DFT results

SevenNet-l3i5 (machine-learned potential) gives LiBrF6 (space group R-3) (remark: doubtful: it relaxed to a cell whose proportions differ from the given one's by over 8%) an average volume per atom of 18.5 Å³ per atom.
GGA-PBE gives SnTi2O6 (tin titanium oxide) (space group C222) an average volume per atom of 21.4 Å³ per atom.
PBEsol+D3(BJ) gives NaLiSiH6 (space group F-43m) an average volume per atom of 9.0 Å³ per atom.
PBE+D3(BJ) predicts that Nb2Mo2SSe7 (space group P3m1) (uniaxial [1-100] strain of -1.6%) has an average volume per atom of 19.9 Å³ per atom.
r2SCAN+D3(BJ)-ATM predicts that Zn3CdSnSiO8 (space group R3m) has an average volume per atom of 11.1 Å³ per atom.
GGA-PBE predicts that GeSc2SeTe3 (space group Imm2) (-1.6% uniaxial strain along [010]) has an average volume per atom of 27.9 Å³ per atom.
MACE-MPA-0 (machine-learned potential) gives MgCo6Ge6 (magnesium cobalt germanide) (space group P6/mmm) an average volume per atom of 13.2 Å³ per atom. Experiment gives it a volume of 13.27 Å³/atom (diffraction).
CHGNet 0.3.0 (machine-learned potential) predicts that CdAuSb (cadmium gold antimonide) (space group P4/nmm) (P = 3 GPa) has an average volume per atom of 25.0 Å³ per atom.
rVV10 predicts that Zr2Rh4AlSb (space group R-3m) has an average volume per atom of 17.2 Å³ per atom.
BLYP gives CdO (space group P42/mnm) an average volume per atom of 18.1 Å³ per atom. In experiments on CdO (Fm-3m), the volume is 12.95 Å³/atom (diffraction).
GFN1-xTB (tight binding) predicts that Mo3ReS8 (space group P-6m2) (at 1 GPa) (remark: doubtful: it relaxed to a cell whose proportions differ from the given one's by over 8%) has an average volume per atom of 17.4 Å³ per atom.
r²SCAN gives dhcp Al an average volume per atom of 15.9 Å³ per atom. Measurements on Al (Fm-3m) find a volume of 16.41 Å³/atom (diffraction).
GGA-PBE gives WN (space group P63mc) an average volume per atom of 11.9 Å³ per atom. When WN (P-6m2) is measured, the volume is 10.23 Å³/atom (diffraction).
GGA-PBEsol predicts that the Mn-Rh-Pd-Sn compound MnRhPdSn (space group F-43m) (P = 15 GPa) has an average volume per atom of 14.3 Å³ per atom.
PET-OMat-S (machine-learned potential) predicts that the Ni-Pt-Pd compound Ni2PtPd (space group I4/mmm) has an average volume per atom of 13.2 Å³ per atom.
LAK gives SiGa (space group I-4m2) an average volume per atom of 17.0 Å³ per atom.
PET-OMAD-S (machine-learned potential) gives ZrTiTa2Ir4Si4 (space group Pm) ((001) biaxial strain, ε = -3%) an average volume per atom of 14.2 Å³ per atom.
GGA-PBEsol gives Ag2PbGeTe4 (space group Ama2) (-2.4% biaxial strain in the (001) plane) an average volume per atom of 29.1 Å³ per atom.
SevenNet-0 (machine-learned potential) gives ZnHgSeTe (space group R3m) an average volume per atom of 30.0 Å³ per atom.
GGA-PBEsol predicts that CsCl-type LuAu has an average volume per atom of 21.1 Å³ per atom. In experiments on LuAu (Pm-3m), the volume is 21.35 Å³/atom (diffraction).
SevenNet-0 (machine-learned potential) predicts that SnC (space group P63mc) (+2% biaxial strain in the (0001) plane) has an average volume per atom of 16.9 Å³ per atom.
GGA-PBE gives YSc6AlN8 (yttrium scandium aluminum nitride) (space group C2/m) an average volume per atom of 11.6 Å³ per atom.
GGA-PBE gives Ta (space group Im-3m) an average volume per atom of 18.3 Å³ per atom. Experiment gives it a volume of 18.06 Å³/atom (diffraction).
GGA-PBEsol gives TiO2 (titanium oxide) (space group P3_221) an average volume per atom of 19.7 Å³ per atom. In the lab, TiO2 (P42/mnm) shows a volume of 10.41 Å³/atom (diffraction).
GGA-PBEsol gives the Au-Ag-Bi compound AuAg2Bi2 (space group Cmce) an average volume per atom of 22.6 Å³ per atom.
PET-OMat-S (machine-learned potential) predicts that CaZrC4 (calcium zirconium carbide) (space group P-1) has an average volume per atom of 13.1 Å³ per atom.
MACE-MPA-0 (machine-learned potential) predicts that trirutile CoSb2O6 has an average volume per atom of 11.7 Å³ per atom. When CoSb2O6 (P42/mnm) is measured, the volume is 11.14 Å³/atom (diffraction).
PET-OMAD-S (machine-learned potential) gives Sc2InN3 (scandium indium nitride) (space group C2/m) ((001) biaxial strain, ε = +1.6%) an average volume per atom of 11.9 Å³ per atom.
SevenNet-l3i5+D3(BJ) (machine-learned potential) predicts that stishovite (SiO2) (space group P4_2/mnm) has an average volume per atom of 7.9 Å³ per atom. As measured, SiO2 (P42/mnm) has a volume of 7.79 Å³/atom (diffraction).
PET-MAD-S 1.6 (machine-learned potential) predicts that BaSrZr2O6 (space group P4/mmm) has an average volume per atom of 14.5 Å³ per atom.
PBE+U gives ScBiMn2O6 (scandium bismuth manganese oxide) (space group R3) an average volume per atom of 12.2 Å³ per atom.
WC gives 2H-AlN (uniaxial [11-20] strain of +3.6%) an average volume per atom of 10.7 Å³ per atom. When unstrained AlN (P63mc) is measured, the volume is 10.43 Å³/atom (diffraction).